Computed values

Task: estimate the PBE result for WC-type molybdenum monocarbide.
Answer: lowest optical-branch frequency at the BZ center (negative for an imaginary mode) 516.9 cm-1

Task: estimate the LDA result for MgRhP2 [R3m].
Answer: DOS near EF (about ±0.2 eV) 0.537 states/eV per atom and mean Fermi speed 4.931 10⁵ m/s

When GaInO3 (P63/mmc) is measured, the volume is 11.42 Å³/atom (diffraction).
Q: What does SevenNet-l3i5+D3(BJ) (machine-learned potential) give for GaInO3 [R32] (R3 atomic arrangement with 75% mixed pairs)?
A: The atomic volume is 11.5 Å3/atom.

Q: What does MS2 give for a two-dimensional crystal of AlSb (aluminium antimonide) (+1.5% in-plane uniaxial strain perpendicular to the shortest lattice vector) (remark: doubtful)?
A: The energy relative to the unstrained structure is -0.913 meV per atom.

Q: What does PBE give for B3 aluminum monophosphide?
A: The electron band mass is 0.33 m₀.

Q: What does rSCAN give for Al3AsSb2 [I-4m2]?
A: The electron band mass is 0.18 m₀.

Q: What does PBEsol give for CrAgSSe [R3m]?
A: The magnetic moment per atom is 0.75 Bohr magnetons per atom.

Q: What does PBE give for MoIn2O6 [P42/mnm]?
A: The volumetric mass density is 6.117 g/cm³, the average nearest-neighbor distance ⟨dNN⟩ is 1.984 Å, the length of lattice vector a is 4.875 Å, the c-axis length is 9.630 Å and the average of the 6 shortest interatomic distances from the In site is 2.186 Å.

Task: estimate the PBEsol result for HfZr3O8 [Pmm2] (-0.8% uniaxial strain along [010]).
Answer: electron band mass 0.79 m₀

Task: estimate the WC result for ScAlN2 [P-6m2] (on the lattice of GaAlN2).
Answer: theoretical min. direct gap 2.280 eV

Task: estimate the Tersoff (force field) result for ordered Ge0.875Si0.125 [Pmm2] ((100) biaxial strain, ε = -1.5%) (remark: without LO-TO splitting).
Answer: highest Γ-point phonon frequency 439 cm-1

When K3Sb (hexagonal, P63/mmc) is measured, the band gap is 1.1 eV (n-type photocathode).
Task: estimate the HSE06 result for K3Sb [P63/mmc] (at 4.5 GPa).
Answer: theoretical band gap Eg 1.38 eV

Task: estimate the PET-OMat-S (machine-learned potential) result for Fe2BiTiO6 [R3] (remark: not the ground state).
Answer: lowest optical-branch frequency at the BZ center (negative for an imaginary mode) 108.3 cm-1

Q: What does PBEsol give for MnTaB2 [Amm2] ((010) plane strained biaxially by +1.5%, remaining dimensions unchanged)?
A: The magnetic moment per atom is 0.46 Bohr magnetons per atom.

Task: estimate the PBE result for CuAgAu2 [Fm-3m] (lattice parameters set to Pt2AgCu values).
Answer: DOS near EF (about ±0.2 eV) 0.268 states/eV per atom and mean Fermi speed 12.91 10⁵ m/s

Q: What does r²SCAN+rVV10 give for Li6SiWTe8 [P-42m] ((001) biaxial strain, ε = +0.8%)?
A: The atomic volume is 34.1 Å3/atom.